Computed values

r²SCAN+rVV10 run on YLaH₄Cl₂ (space group R3m) finished: energy of formation = -1.42 eV/atom
optB86b-vdW run on AuRbI₄ (space group P2₁/c) finished: volume = 40.2 Å³/atom
DFT (PBE) run on KBH₄ (space group P6₃mc) finished: energy of formation = -0.39 eV/atom; vs experimental value: KBH4 (Fm-3m): formation enthalpy -227.4 kJ/mol (298 K)
DD-r²SCANH with spin-orbit coupling run on SrCaCu4S4 (space group P-3m1) finished: excess of the least direct gap over the band gap by DD-r2SCANH = 0.00 eV
r²SCAN+rVV10 run on Cu₂BiLiO₄ (space group P4/mmm) finished: net moment = 0.00 μB/atom
DFT (r2SCAN) run on Bi₂Eu₂Sr₂O (space group I4/mmm) finished: energy of formation = -1.72 eV/atom
DFT (r2SCAN) run on CoUSi (space group Pnma) finished: density = 10.92 g/cm³, energy above competing phases = 66 meV/atom, cohesive energy = 5.40 eV/atom, states at Fermi level = 0.48 per eV per atom
DFT (r2SCAN) run on CsLu3O5 (space group Pmmm) finished: net moment = 0.00 μB/atom
DFT (r2SCAN) run on Pd₃Ni₃Si₂B (space group P-62m) finished: shear modulus = 66.3 GPa, Young's modulus = 181 GPa
DFT (r2SCAN) run on PdGd (space group Cmcm) finished: volume = 22.9 Å³/atom; vs experimental value: volume 22.41 Å³/atom (diffraction)
r²SCAN+rVV10 run on CdLa₂Te₄ (space group Fd-3m) finished: energy of formation = -1.38 eV/atom
DFT (r2SCAN) run on γ-MnO₂ (space group C2/m) finished: energy of formation = -2.00 eV/atom; vs experimental value: MnO2 (pyrolusite, P42/mnm): formation enthalpy -520.03 kJ/mol, or -1.7966 eV/atom (298 K)